{"compound": "KBiO2", "space_group": "R-3m", "method": "GGA-PBEsol", "volume [A^3/atom]": 17.2, "measured": "KBiO2 (C2/c): volume 18.92 Å³/atom (diffraction)"}